First-principles data

Crystal, Symmetry, Case, Theory, Result, measured
Rb2LiVO4, Cmc21, -, HSE06, calculated minimum direct band gap 5.70 eV, -
Y2SiCl2, P63mc, "temperature: 600, bands: hse06, doping: 20", "Boltzmann transport at a constant relaxation time (r2SCAN's bands fitted to HSE06's, with spin-orbit coupling)", "Seebeck coefficient at 600 K and a hole concentration of 10²⁰ cm⁻³ in the constant relaxation time approximation 263 μV K⁻¹; conductivity effective mass at a hole concentration of 10²⁰ cm⁻³ and 600 K 1.07 m₀; complexity factor (p-type, 10²⁰ carriers/cm³, 600 K) 2.4; peak thermoelectric power factor (PF) for holes at 600 K with a constant relaxation time of 10 fs 25.7 μW/(cm K²); maximum p-type power factor along the best axis at 600 K (τ = 10 fs) 38.5 μW/(cm K²); p-type power factor anisotropy at 600 K (best-axis peak over worst-axis value at the same doping) 447.9", -
Li2ThC3N6, "P63/mcm, no. 193", -, r2SCAN, crystal density 3.96 g cm⁻³; cohesive energy per atom 5.79 eV per atom, -
RbNbO3 (rubidium niobate), "R3m, no. 160", -, r2SCAN, crystal density 5.48 g cm⁻³; energy above the convex hull of competing phases 28 meV per atom; cohesive energy per atom 5.84 eV per atom, -
Sr7Tl6Br2, Fm-3m, -, r2SCAN+rVV10, calculated bandgap energy 0.00 eV, -
BaAsH, "Cmcm, no. 63", -, PBEsol, ξ_clean 96 nm; λep⟨(ħω)²⟩ 669 meV²; spread of SC gap Δ(k) over the FS 84 %; intrinsic London penetration depth 102 nm; logarithmic average phonon frequency ω_log 12.2 meV, -
BaHSI, R3m, -, r2SCAN, high-frequency dielectric constant 3.29, -
AuNaTe, "Pmma, no. 51", -, r2SCAN, V/N 30.3 Å³/atom, AuNaTe (P63/mmc): volume = 25.54 Å³/atom (diffraction)
AuGeAs, Cc, -, optB86b-vdW, heat of formation -0.09 eV per atom, -
PdNaRbO2, "P21/m, no. 11", -, r2SCAN, frequency of the highest optical mode at q = 0 neglecting LO–TO splitting 528 cm^-1; wavenumber of the most intense infrared absorption band 462 cm^-1; ratio of strongest-line to total infrared intensity (I_max/I_tot) 44 %; integrated molar absorption coefficient of the strongest IR line 885 km/mol per formula unit; total IR intensity per unit volume 26.22 km/mol per Å³, -
Ni4NaCsAs4, "P4/mmm, no. 123", -, r2SCAN, heat of formation -0.42 eV per atom, -
ZrMgN2, "P-6m2, no. 187", -, r2SCAN+rVV10, crystal density 4.55 g cm⁻³; energy above the convex hull of competing phases 131 meV per atom; cohesive energy per atom 5.89 eV per atom, -